Computed values

With optB88-vdW, we obtain for MoW2HfSi4 (space group #6) (remark: doubtful: it includes the strain energy of another functional's geometry) an E_form of -0.1 eV atom⁻¹.
Calculations on MoNiGa (space group P-62m) with DFT-PBEsol yield a density of states within about 0.2 eV of the Fermi energy of 1.183 states/eV per atom, a Voigt–Reuss–Hill shear modulus of 56.41 GPa, a VRH-averaged elastic modulus E of 155.5 GPa, an elastic stiffness coefficient c11 of 281.2 GPa, an elastic stiffness coefficient c12 of 184.5 GPa and an elastic stiffness coefficient c13 of 178.6 GPa.
With r²SCAN+SOC, we obtain for Ga4P3N (space group #221) a density of states within about 0.4 eV of the Fermi energy of 0.425 states/eV per atom.
With DFT-PBEsol, we obtain for Al2GaInP4 (space group #82) an atomic volume of 21 Å³ per atom.
Calculations on AsSAt (space group #11) with DFT-PBEsol yield a lowest optical phonon frequency at Γ (imaginary shown as negative) of 46.17 1/cm.
Calculations on Au2K2Se3S (space group #38) with DFT-r2SCAN yield an atomic volume of 27 Å³ per atom.
With PET-OMat-S (machine-learned potential), we obtain for La3AuGa2 (space group P4/mmm) (-1.5% biaxial strain in the (001) plane) an elastic strain energy of 2.203 meV/atom and an avg. in-plane stress (+ = tension) of -0.895 GPa.
With DFT-PBEsol, we obtain for Zn2BeMnO4 (space group #121) a Voigt–Reuss–Hill shear modulus of 50.86 GPa, a VRH-averaged elastic modulus E of 137.6 GPa, an elastic stiffness coefficient c11 of 208.3 GPa, an elastic stiffness coefficient c12 of 139.0 GPa, an elastic stiffness coefficient c13 of 133.7 GPa and an elastic stiffness coefficient c33 of 177.2 GPa.
With EV93, we obtain for MoCaSrBaO6 (space group #216) a theoretical Eg (direct) of 2.380 eV.
With DFT-r2SCAN, we obtain for BeLiN (space group #14) an atomic volume of 8 Å³ per atom. When it is measured, the volume is 8.58 Å³/atom (diffraction).
With DFT-HSE06, we obtain for GaAgZnSe2S (space group #1) an E_form of -0.7 eV atom⁻¹.
Calculations on BiScS2 (space group #1) with DFT-r2SCAN (remark: doubtful) yield an ε∞ (isotropic average) of 9.859 and a n_avg (long-wavelength limit, mean over directions) of 3.140.
Calculations on AgZn4 (space group C2/m) with vdW-DF-cx yield an atomic volume of 14 Å³ per atom.
Calculations on BiLiRb2 (space group #63) (under biaxial strain of +2% in the (001) plane) with DFT-r2SCAN yield an atomic volume of 43 Å³ per atom.
With rVV10, we obtain for B6P5N (space group #189) a conduction-band effective mass of 0.21 m₀.
With BLYP, we obtain for Ag2ScLaF8 (space group #139) (remark: doubtful) a reciprocal of the direction-averaged inverse hole effective mass of 8.890 m₀.